Calculations on AsS2Sc6Se3 [No. 12] with r2SCAN yield an elastic constant C46 of 24.5 GPa.
Calculations on C6H4Br2ClN [No. 14] with r2SCAN+rVV10 yield an electron m* at 17° relative to [101] of 1.5 m_0, a b-axis electron effective mass of 5.8 m_0 and an electron m* at 2° relative to [10−1] of 6.4 m_0.
With r2SCAN, we obtain for AgLi2Np3S8 [No. 160] a heat of formation of -1.50 eV atom⁻¹.
With r2SCAN, we obtain for lithium metatantalate (LiTaO3) [No. 127] a hole effective mass mh* in the (001) plane of 2.5 m_0 and an effective hole mass along the crystallographic c axis of 1.2 m_0.
With r2SCAN, we obtain for Ca3Zn2Sn3 [Cmcm] a zinc electric field gradient (Vzz) of -1.43 ×10²¹ V/m², an asymmetry parameter of the electric field gradient at Zn of 0.26, a Zn quadrupolar coupling magnitude of 4.22 MHz and a highest NQR transition frequency for Zn of 1.25 MHz.
With r2SCAN shifted to the HSE06 gap, we obtain for BaCu4Se3 [Cmcm] a long-wavelength refractive index of 3.11, an optical permittivity ε_opt of 9.65, an index of refraction at 589 nm of 3.46, a long-wavelength refractive-index anisotropy of 0.315, a 589 nm birefringence of 0.318 and a direct absorption edge (α = 1 μm⁻¹) of 1.20 eV.
With r2SCAN, we obtain for Ti6C2O [P42/mnm] an ε1 at 633 nm of 4.3 and an ε2 at 633 nm of 17.
Calculations on Cs2GeMgTe4 [No. 121] with r2SCAN+rVV10 yield an occupied Te 5s band center relative to the valence band maximum of -10.04 eV, a Te 5p electron count per atom (filled states) of 4.8 and an occupied Te 5p band center relative to the valence band maximum of -1.36 eV.
Calculations on LaRh3Sb [No. 74] with r2SCAN yield a heat of formation of -0.64 eV atom⁻¹.
With r2SCAN, we obtain for C3Cr2V2 [No. 12] a Cr quadrupolar coupling magnitude of 10.8 MHz and a highest NQR transition frequency for Cr of 5.38 MHz.
Calculations on AgIrO3 [P-1] with HSE06 yield a computed direct band gap of 0.87 eV.
Calculations on In2RuZr6 [No. 189] with r2SCAN yield an ε1 at 633 nm of 2.3 and an ε2 at 633 nm of 18.
Calculations on TlSb3S5 [P21/c] with r2SCAN+rVV10 yield a cell volume per atom of 25.8 Å^3/atom. Experiment gives it a volume of 25.59 Å³/atom (diffraction).
With HSE06, we obtain for ordered NaMg0.5Zn0.5Bi [No. 72] a computed energy gap of 0.47 eV.
With r2SCAN, we obtain for FrPt(SO4)2 [P-1] an average volume of francium atoms by Bader partitioning of 39.0 Å^3, an average volume of platinum atoms by Bader partitioning of 21.3 Å^3, an average volume of sulfur atoms by Bader partitioning of 3.7 Å^3 and an average volume of oxygen atoms by Bader partitioning of 16.2 Å^3.
Calculations on La2Cu2In [Pbam] with r2SCAN yield a La 5d contribution to N(EF) in states per eV per La atom of 1.09, a La 4f contribution to N(EF) in states per eV per La atom of 0.13, a Cu 3d contribution to N(EF) in states per eV per Cu atom of 0.076, an In 5s contribution to N(EF) in states per eV per In atom of 0.037 and an In 5p contribution to N(EF) in states per eV per In atom of 0.69.
With HSE06, we obtain for HfRb3Te6U2 [No. 12] a computed energy gap of 0.00 eV.
Calculations on As2Pd5Y [No. 71] with r2SCAN yield a density of states at the Fermi energy of 0.54 per eV per atom.
Calculations on GePdRhTi [No. 119] with r2SCAN yield an average net Bader charge per Ti atom of 1.47 e, an average net Bader charge per Rh atom of -0.68 e, an average net Bader charge per Pd atom of -0.58 e and an average net Bader charge per Ge atom of -0.21 e.
With r2SCAN+U+rVV10, we obtain for KPbVCl6 [P312] a NV (300 K) of 9.2e+19 per cm³, an E(VB) − E(VB−1) in the spin channel of the valence-band maximum of 0.29 eV and an energy separation between the spin-up and spin-down valence-band maxima of 0.75 eV.
Calculations on AgNiO(AsO4) [P-1] with r2SCAN+U yield a maximum sphere-projected spin moment of 1.31 μB.
With r2SCAN, we obtain for KPRh2Sb [No. 107] an antimony electric field gradient (Vzz) of -14.1 ×10²¹ V/m², an asymmetry parameter of the electric field gradient at Sb of 0.00, a Sb quadrupolar coupling magnitude of 185 MHz, a highest NQR transition frequency for Sb of 55.6 MHz, a phosphorus electric field gradient (Vzz) of -2.05 ×10²¹ V/m² and an asymmetry parameter of the electric field gradient at P of 0.00.
With r2SCAN, we obtain for RbGaH2AsO4F3 [C2/c] a DOS effective mass md* of the conduction band of 0.55 m_0, an effective density of states in the conduction band at 300 K of 1e+19 per cm³, an energy separation between the two lowest conduction bands of 1.66 eV, a hole mass of 14 m_0, an effective hole mass for density of states calculations of 14 m_0 and a NV (300 K) of 1.3e+21 per cm³.
Calculations on CuSTa5 [No. 216] with r2SCAN yield a σ_abs/V for a small spherical nanoparticle in water at λ = 400–700 nm of 11 μm²/μm³ and a σ_abs/V for a small spherical nanoparticle in water at λ = 700–1350 nm of 4.2 μm²/μm³.